1. zinc-blende-type Al₀.₆₇Sc₀.₃₃N alloyed with Gd at a cation fraction of 12.5%, fully relaxed, single Al₂₆Sc₁₆Gd₆N₄₈ SQS: r2SCAN+rVV10 (remark: not checked against measurements) lattice parameter a 4.644 angstrom
2. cadmium-doped ZnO, rocksalt phase, doping level 4.17% of cation sites, fully relaxed, single Zn₄₆Cd₂O₄₈ SQS: r²SCAN (remark: not checked against measurements) lattice parameter a 4.288 angstrom
3. LuNi₄B in P6/mmm, no. 191: r²SCAN lattice parameter a 4.884 angstrom, lattice constant c 6.864 angstrom; vs experiment: a = 4.934, c = 6.918 Å (298 K)
4. polar orthorhombic (Pca21) HfO2 with Si on 6.25% of the cation sites, (001) film at -1% biaxial strain, one quasi-random Hf30Si2O64 cell: r²SCAN (remark: not checked against measurements) lattice parameter a 5.245 angstrom, lattice parameter b 4.947 angstrom, c 5.060 angstrom
5. wurtzite GaN doped with Be on 6.25% of cation sites and charge-compensated by vacancies on 2.08% of the N sites, fully relaxed, single Ga₄₅Be₃N₄₇ SQS: r²SCAN (remark: not checked against measurements) lattice parameter a 3.169 angstrom, c 5.172 angstrom
6. Li₂CdPb in Fm3̄m, no. 225: RPBE lattice parameter a 6.981 angstrom; vs experiment: a = 6.69 Å (diffraction)
7. Hf₀.₅Zr₀.₅O₂ (polar orthorhombic Pca2₁) doped with Zn on 6.25% of the cation sublattice and charge-balanced by vacancies on 3.12% of O sites, fully relaxed, single Hf₁₅Zr₁₅Zn₂O₆₂ SQS: HSE (remark: not checked against measurements) lattice parameter a 5.234 angstrom, lattice parameter b 5.051 angstrom, c 5.087 angstrom
8. zinc blende GaN with Zn on 12.5% of the cation sites and Hf on 12.5% of the cation sites, stress-free, one quasi-random Ga36Zn6Hf6N48 cell: DFT-LDA (remark: not checked against measurements) lattice parameter a 4.519 angstrom
9. Sc-substituted polar orthorhombic HfO₂ with Sc on 6.25% of cation sites, having compensating vacancies on 1.56% and uncompensated vacancies on 3.12% of its O sites, fully relaxed, single Hf₃₀Sc₂O₆₁ SQS: r2SCAN+rVV10 (remark: not checked against measurements) lattice parameter a 5.223 angstrom, lattice parameter b 5.013 angstrom, c 5.040 angstrom
10. wurtzite-phase Zn₀.₆₇Mg₀.₃₃O in which sulfur occupies 2.08% of the anion positions, fully relaxed, single Zn₃₂Mg₁₆O₄₇S SQS: r2SCAN+rVV10 (remark: not checked against measurements) lattice parameter a 3.250 angstrom, c 5.174 angstrom
11. wurtzite AlN with Sc on 25% of the cation sites, (0001) film at -3% biaxial strain, one quasi-random Al36Sc12N48 cell: r²SCAN (remark: not checked against measurements) lattice parameter a 3.127 angstrom, c 5.149 angstrom
12. Ti-doped rocksalt Al₀.₆₇Sc₀.₃₃N with Ti on 6.25% of cation sites and charge-compensating cation vacancies on 2.08%, fully relaxed, single Al₂₈Sc₁₆Ti₃N₄₈ SQS: r²SCAN (remark: not checked against measurements) lattice parameter a 4.233 angstrom